DFT results

crystal; space group; case; method; volume [Å³ per atom]; measured
Ti5CN4; C2/m; -1% biaxial strain in the (001) plane; GFN1-xTB (tight binding); 9.2; -
Cd3SeTe2; Imm2; -; Stillinger-Weber (force field); 31.8; -
CsRb3Se6; Cm; -1.5% biaxial strain in the (001) plane; DFT (PBEsol); 32.6; -
TiWNiCu; P4mm; -; PET-OMat-S (machine-learned potential); 13.7; -
SnSiO4; Pmmm; at 10 GPa; DFT (PBEsol); 9.7; -
Fe4CoPt5; P4/mmm; -; EAM (force field); 12.8; -
GeSi3; P-4m2; -; DFT (PBEsol); 20.6; -
NbMo3N4; P-6m2; -0.5% biaxial strain in the (0001) plane; DFT (PBE); 10.2; -
luzonite-type Ga3InAs4; -; -; GFN1-xTB (tight binding); 24.3; -
TiMoN2; P-6m2; -1% biaxial strain in the (0001) plane; DFT (PBEsol); 9.6; -
cubic SbK3; -; -; r2SCAN meta-GGA; 37.8; volume = 38.29 Å³/atom (diffraction)
TiCoNi2Al2; Amm2; +1.6% uniaxial strain along [010]; r2SCAN meta-GGA; 12.4; -